DFT results

[DFT-HSE06] monoclinic ordered Ga₀.₂₅Al₀.₇₅P₀.₅As₀.₅ [No. 6], (001) in-plane biaxial strain of +2%, no out-of-plane cell relaxation: computed band gap = 2.2 eV
[HSE06@PBE] orthorhombic MgGeAs₂ [No. 33]: computed band gap = 1.5 eV
[DFT-PBEsol] monoclinic ordered CoNiGe₀.₅Si₁.₅ [No. 6], with the lattice vectors of Ir₂Ni₂GeSi₃: computed band gap = 0.0 eV
[DFT-PBEsol] tetragonal Bi₂PrO₄I [No. 123], at a pressure of 12 GPa: computed band gap = 0.0 eV
[DFT-PBEsol] hexagonal ReTaSe₄ [No. 187]: computed band gap = 0.0 eV
[HSE06+D3(BJ)] tetragonal ordered Mg₀.₂₅Cd₀.₂₅Zn₀.₅O [No. 123]: computed band gap = 1.8 eV
[WC] monoclinic HfCs₂S₃ [No. 11], under uniaxial strain of -2.25% in the [001] direction: computed band gap = 1.4 eV
[r2SCANh] CdPbSSe [Pmm2], on the lattice of CdHgSSe: computed band gap = 1.0 eV
[DFT-HSE06] wurtzite AlN [No. 186]: computed band gap = 5.4 eV; vs observed: band gap = 6.3 eV (direct)
[HSE06@PBE] BAs, sheet: computed band gap = 1.2 eV
[PBE0] tetragonal ordered AlP₀.₅As₀.₅ [No. 115], under +1.8% shear between [100] and [001]: computed band gap = 2.6 eV
[GW (G0W0 from PBEsol)] Mg2SnGeO6 [R3], +2% biaxial strain in the (11-20) plane: computed band gap = 3.6 eV
[PBE0@PBE] ZnSnO3 [C2/m], -0.8% biaxial strain in the (100) plane: computed band gap = 3.1 eV; vs observed: unstrained ZnSnO3 (R-3): band gap = 3.7 eV (powder, optical absorption)
[DFT-PBE] monoclinic GeSi₂O₆ [No. 5], (100) in-plane biaxial strain of -1.5%: computed band gap = 4.4 eV
[DFT-PBE] monoclinic Al₂CuNi [No. 10], (001) in-plane biaxial strain of +1%, no out-of-plane cell relaxation: computed band gap = 0.0 eV
[HSE06@PBE] monoclinic HfO2 [P21/c], at 2.5 GPa: computed band gap = 5.9 eV; vs observed: HfO2 (monoclinic, P21/c) at ambient pressure: band gap = 5.8 eV
[HSE06@PBE] monoclinic ordered K₀.₅Na₀.₅HTe [No. 6], under uniaxial strain of +2.4% in the [010] direction: computed band gap = 2.9 eV
[DFT-PBEsol] rhombohedral Zn₇S₄Se₃ [No. 160], (0001) in-plane biaxial strain of +2.4%: computed band gap = 1.3 eV
[optB88-vdW] NbTi3C2Si2 [Pmm2], +1% biaxial strain in the (010) plane, other dimensions held: computed band gap = 0.0 eV
[DFT-PBEsol] monoclinic SnGe₇Si₄ [No. 8]: computed band gap = 0.0 eV
[DFT-PBEsol] LaAlO3 [I4/mcm]: computed band gap = 3.5 eV; vs observed: LaAlO3 (R-3c): band gap = 5.6 eV (single crystal, optical measurement)
[MS2] tetragonal TiHf₃CN₃ [No. 99]: computed band gap = 0.0 eV
[DFT (LDA)] TaMoSe3Te [P3m1]: computed band gap = 0.0 eV
[DFT-PBEsol] wurtzite ZnS [No. 186], (0001) in-plane biaxial strain of -2.4%, no out-of-plane cell relaxation: computed band gap = 2.3 eV; vs observed: unstrained ZnS (2H, P63mc): band gap = 3.91 eV (2 K, gap at Gamma)
[GW (G0W0 from PBEsol)] polar orthorhombic ZrO₂, at a pressure of 7.5 GPa: computed band gap = 5.6 eV; vs observed: ZrO2 (phase not stated) at ambient pressure: band gap = 5.8 eV (indirect)
[HSE06@PBE] hexagonal Sn₆SiO₈ [No. 186]: computed band gap = 2.6 eV
[PBE0@PBE] WMoO6 [Pmm2]: computed band gap = 2.4 eV
[PBE+D3(BJ)] SnPbO2 [P4mm], -4.5% biaxial strain in the (001) plane (remark: doubtful: the gap is so narrow that the bands may be crossed or inverted): computed band gap = 0.1 eV
[DFT-PBE] cubic Hg₂Na [No. 227]: computed band gap = 0.0 eV; vs observed: Hg2Na (hexagonal, P6/mmm): band gap = 0 eV (a metal, no gap)
[DFT-PBEsol] rhombohedral AgSbS₂ [No. 166] (remark: doubtful: the gap is so narrow that the bands may be crossed or inverted): computed band gap = 0.0 eV; vs observed: AgSbS2 (phase not stated): band gap = 1.73 eV
[HSE06@PBE] orthorhombic SnO [No. 31], (010) in-plane biaxial strain of +0.5%: computed band gap = 2.0 eV; vs observed: unstrained SnO (P4/nmm): band gap = 0.7 eV (indirect, optical absorption)
[DFT-PBE] Ti2TaAl5 [Pmm2]: computed band gap = 0.0 eV